r2SCAN+rVV10 gives BiKS2 in Fd-3m, no. 227 a calculated energy gap of 1.96 eV. Experimentally, BiKS2 (R-3m) has a band gap of 1.55 eV (powder, diffuse reflectance). r2SCAN+rVV10 gives Bi3LaO9 in P-31m, no. 162 a calculated energy gap of 0.88 eV.